Computed values

Calculations on CaCuF4 (space group I4/mcm) with r²SCAN yield an atomic volume of 12 Å³/atom. In the lab, it shows a volume of 12.43 Å³/atom (diffraction).